Volume: calculated and measured

C6H8ClN3O5 (P-1): calculated: r2SCAN+rVV10 9.61 Å³/atom | lab: 10.70 Å³/atom (298 K, diffraction)
Ba4Ta2O9 (P63/m): calculated: r2SCAN+D3(BJ)-ATM 17.57 Å³/atom; DFT-PBEsol 17.37 Å³/atom; DFT (r2SCAN) 17.72 Å³/atom; hybrid DFT (HSE06) 17.7 Å³/atom; optPBE-vdW 18.06 Å³/atom | lab: 17.83 Å³/atom (diffraction)
Na8CeSi6O18 (R-3m): calculated: DFT (r2SCAN) 12.77 Å³/atom | lab: 12.61 Å³/atom (296 K, diffraction)
cotunnite-type CaH2 (Pnma): calculated: DFT-PBE 11.88 Å³/atom; revPBE+D3 11.24 Å³/atom; DFT (LDA) 10.94 Å³/atom; PBE0 11.84 Å³/atom; PET-OMat (a learned potential that was trained on PBE), at its own relaxed structure and not DFT's 11.88 Å³/atom | lab: 12.25 Å³/atom (150 K, diffraction); 11.98 Å³/atom (diffraction); 12.23 Å³/atom (293 K, diffraction)
Pb2TiO(SeO3)2ClF (P21): calculated: r2SCAN+rVV10 15.69 Å³/atom; DFT (r2SCAN) 16.12 Å³/atom | lab: 15.90 Å³/atom (293 K, diffraction)
C18H18O4 (P-1): calculated: r2SCAN+rVV10 8.84 Å³/atom | lab: 9.37 Å³/atom (190 K, diffraction)
C8H6O5Zn (C2/c): calculated: r2SCAN+rVV10 9.91 Å³/atom | lab: 10.34 Å³/atom (293 K, diffraction)
Sr3Fe2O5Br2 (I4/mmm): calculated: DFT-PBE 18.3 Å³/atom; HSE06+D3 16.01 Å³/atom; DFT (r2SCAN) 17.04 Å³/atom; DFT (LDA) 15.3 Å³/atom; DFT-PBEsol 16.24 Å³/atom | lab: 16.56 Å³/atom (diffraction)
Na4BeAlSi4O12Cl (I-4): calculated: DFT (r2SCAN) 14.34 Å³/atom | lab: 14.33 Å³/atom (306 K, diffraction)
Au7P10I (P-62m): calculated: DFT (r2SCAN) 21.04 Å³/atom | lab: 20.36 Å³/atom (diffraction)
KNaTeO3·3H2O (P31c): calculated: DFT (r2SCAN) 10.87 Å³/atom; r2SCAN+rVV10 10.54 Å³/atom | lab: 11.12 Å³/atom (diffraction)
NaGd(SO4)2·H2O (P3221): calculated: r2SCAN+rVV10 11.45 Å³/atom; DFT (r2SCAN) 11.66 Å³/atom | lab: 11.64 Å³/atom (296 K, diffraction)